Computed values

Lu2Nb2O7 (Fd-3m)
functional: r2SCAN
bulk modulus K: 196 GPa

orthorhombic Sr2Bi3 (Immm, #71)
functional: r2SCAN+rVV10
bulk modulus K: 40 GPa

orthorhombic Zn2InPN4 (Pmn2_1, #31)
functional: r2SCAN
bulk modulus K: 180 GPa

orthorhombic Dy3NS3 (Pnma, #62)
functional: r2SCAN
bulk modulus K: 75 GPa

NiRu3P8 (P2/m)
functional: r2SCAN
bulk modulus K: 183 GPa

orthorhombic AgScSnS3 (Cmcm, #63)
functional: r2SCAN
bulk modulus K: 46 GPa

tetragonal MoPt9Al2 (P4/mmm, #123)
functional: r2SCAN
bulk modulus K: 254 GPa

orthorhombic SmMnO3 (samarium manganite) (Pnma, #62)
functional: r2SCAN+U
bulk modulus K: 164 GPa
experiment: bulk modulus = 149 GPa (orthorhombic perovskite, 300 K, synchrotron powder XRD in diamond anvil cell)

tetragonal Sc5Co4Rh (P4/mmm, #123)
functional: r2SCAN
bulk modulus K: 109 GPa

Mg5Zr (C2/m)
functional: r2SCAN
bulk modulus K: 47 GPa

orthorhombic Sr2PdAuIn4 (Amm2, #38)
functional: r2SCAN
bulk modulus K: 52 GPa

hexagonal Hf6MnGa2 (P-62m, #189)
functional: r2SCAN
bulk modulus K: 111 GPa

orthorhombic Sr3WN4 (Pmn2_1, #31)
functional: r2SCAN
bulk modulus K: 78 GPa

hexagonal Pd3B (P6_322, #182)
functional: r2SCAN
bulk modulus K: 185 GPa

orthorhombic LaCo5P3 (Cmcm, #63)
functional: r2SCAN
bulk modulus K: 176 GPa

tetragonal Hg2GeTe4 (I-4, #82)
functional: r2SCAN+rVV10
bulk modulus K: 33 GPa

hexagonal tungsten disilicide (P6_222, #180)
functional: r2SCAN
bulk modulus K: 238 GPa
experiment: WSi2 (I4/mmm): bulk modulus = 222 GPa

tetragonal Ti4ZnAl11 (P4mm, #99)
functional: r2SCAN
bulk modulus K: 115 GPa

BaAu(SeO3)2 (C2/c)
functional: r2SCAN
bulk modulus K: 38 GPa

hexagonal Zr2CBi (P6_3/mmc, #194)
functional: r2SCAN
bulk modulus K: 128 GPa

cubic ScMgCu4 (F-43m, #216)
functional: r2SCAN
bulk modulus K: 114 GPa

Cu4Zn4Ga (I4/mmm)
functional: r2SCAN
bulk modulus K: 126 GPa

monoclinic CeVO3 (cerium(III) vanadium(III) oxide) (P2_1/c, #14)
functional: r2SCAN+U
bulk modulus K: 181 GPa

cubic Sc4Ge3 (I-43d, #220)
functional: r2SCAN
bulk modulus K: 87 GPa

cubic Ca3Ru4Ga4 (I-43m, #217)
functional: r2SCAN
bulk modulus K: 98 GPa

Sc4Ni3Si (Pmm2)
functional: r2SCAN
bulk modulus K: 100 GPa

hexagonal EuGe3 (P6_3/mmc, #194)
functional: r2SCAN
bulk modulus K: 50 GPa

Ca2InSi (P21/m)
functional: r2SCAN
bulk modulus K: 44 GPa

monoclinic La4CoSn2 (P2_1/m, #11)
functional: r2SCAN
bulk modulus K: 43 GPa

tetragonal YSc2ZnO (P4/mmm, #123)
functional: r2SCAN
bulk modulus K: 99 GPa

tetragonal ordered Sr0.5Ca0.5B6 (P4/mmm, #123)
functional: r2SCAN
bulk modulus K: 154 GPa

Ni4BP (P4/mmm)
functional: r2SCAN
bulk modulus K: 222 GPa